Computed values

| Compound | Space group | Case | Theory | Remark | Result | measured |
|---|---|---|---|---|---|---|
| MoP2 | Cmc2_1 | - | TM | - | DOS near EF (about ±0.4 eV) 0.182 states/eV per atom | - |
| Zr3Nb5C4N4 | P1 | neutral N monovacancy (V_N) (site 1 of 4), 32 atoms/cell | r2SCAN | - | average outward breathing displacement of the defect's nearest neighbours 0.038 Å; largest displacement magnitude among host-lattice atoms 0.112 Å | - |
| Cd3ZnS2Se2 | Cmm2 | neutral antisite Cd on the Zn sublattice (Cd_Zn), 32 atoms/cell | r2SCAN | - | average outward breathing displacement of the defect's nearest neighbours 0.171 Å; largest displacement magnitude among host-lattice atoms 0.177 Å | - |
| Zr2InSn | P4/mmm | Tl-on-In substitution (Tl_In), site fraction 1/8 | r2SCAN | - | a 4.496 Å; cell length c 4.374 Å; average distance from the dopant site to its 12 nearest neighbors 3.162 Å; relative change in volume per atom 0.246 % | - |
| Sc5RhAg4 | P4/mmm | - | vdW-DF3-opt1 | doubtful | DOS near EF (about ±0.2 eV) 0.842 states/eV per atom | - |
| FeAsO4 | C2 | Mn-on-Fe substitution (Mn_Fe), site fraction 1/4 | SCAN+rVV10 | - | calculated maximum bandgap in the neighbourhood of the Fermi energy 2.000 eV; calculated HOMO-LUMO energy gap ΔEHL 2.000 eV | - |
| Y6Al2N | Fm-3m | - | r2SCAN | - | a 9.604 Å; volumetric mass density 4.510 g/cm3; mean nearest-neighbor separation 2.583 Å; shortest interatomic distance d_min 2.350 Å | - |
| GeSi4 | I-4m2 | - | r2SCAN | - | a 3.878 Å; cell length c 27.41 Å | - |
| LaCoGeN | P4/nmm | (100) surface, 5.7 Å film | r²SCAN+rVV10 | - | magnetization M 0.36 μB per atom | - |
| ZnCdHg3S2Te3 | Pm | - | r2SCAN | - | formation energy referenced to the R3m phases of Cd2Hg3S2Te3 and Zn2Hg3S2Te3 -1.530 meV per atom | - |
| Na2RhF6 | P-31m | neutral H interstitial defect (H_i), 27 atoms/cell | r2SCAN | - | maximum spin magnetic moment on a single atom 0.613 μB | - |
| Y3Cu4Si2 | C2/m | (001) surface, 7.7 Å film | HSE06 | - | WF 3.47 eV | - |
| RuCu3Zn4 | P4/mmm | Al-on-Zn substitution (Al_Zn), site fraction 1/16 | r²SCAN+SOC | - | DOS near EF (about ±0.4 eV) 0.358 states/eV per atom | - |
| SrCa4Ag2 | P2_1/m | neutral Ca monovacancy (V_Ca) (3-fold site), 28-atom supercell, elemental reference states | r2SCAN | - | E_f 1.42 eV | - |
| Ba2InPbP | P2_1/m | - | PET-MAD-S 1.6 (machine-learned potential) | - | lowest optical-branch frequency at the BZ center (negative for an imaginary mode) 36.47 cm⁻¹ | - |
| MgI2 | P3m1 | Te-on-I substitution (Te_I) (site 3 of 6), site fraction 1/24 | TPSSh | - | calculated maximum bandgap in the neighbourhood of the Fermi energy 3.064 eV; calculated HOMO-LUMO energy gap ΔEHL 0.000 eV; net magnetic moment of the simulation cell (spin only) 1 μB; maximum spin magnetic moment on a single atom 0.489 μB | - |
| HfZrCoNi | Amm2 | (110) surface, 5.0 Å film | HSE06 | - | DOS near EF (about ±0.2 eV) 0.643 states/eV per atom | - |
| Nb2WReSe8 | Pmm2 | neutral Re-on-Se antisite (site 4 of 4), 24-atom cell, from the pure elements | HSE06 | doubtful: it includes the strain energy of another functional's geometry | E_f 4.56 eV | - |
| MnPdNi2 | P4/mmm | neutral C interstitial, 32-atom cell | PBEsol | - | DOS near EF (about ±0.4 eV) 0.988 states/eV per atom; spin polarization around the Fermi energy 10.31 %; net magnetic moment of the simulation cell (spin only) 36.3 μB; maximum spin magnetic moment on a single atom 3.428 μB | - |
| GeCu2O4 | C2/c | - | MN15 | - | calculated maximum bandgap in the neighbourhood of the Fermi energy 4.646 eV; calculated HOMO-LUMO energy gap ΔEHL 4.646 eV; maximum spin magnetic moment on a single atom 0.712 μB | GeCu2O4 (I41/amd): ordered moment 0.89 μB (for Cu, 2 K, neutron powder diffraction) |
| Nb4Ir5Zn | P4/mmm | - | PBEsol | - | mean atomic volume 15.2 Å^3/atom | - |
| FeSi-type RuSi | P213 | Ni substituting for Si, 1 in 16 | r2SCAN | - | substitution energy E_sub 2.22 eV | - |
| HfV2SnS8 | Pm | 2D sheet, layer number N = 1 | r2SCAN | doubtful: it includes the strain energy of another functional's geometry | formation energy from the elements -1.03 eV atom⁻¹ | - |
| Ru2O5 | C2/c | S-on-O substitution (S_O) (site 2 of 3), site fraction 1/20 | BLYP | doubtful: it includes the strain energy of another functional's geometry | substitution energy E_sub 1.65 eV | - |